As measured, SO2 (Aea2) has a volume of 18.45 Å³/atom (143 K, diffraction). SO2 (space group P212121) was studied in HSE06+D3 (remark: doubtful: two programs disagree under rVV10), where its V/N equals 18.8 A^3/atom.
Within DFT-PBEsol, BeHgMnSe3 (space group Imm2) (remark: not the ground state) is found to have a V/N of 22.9 A^3/atom.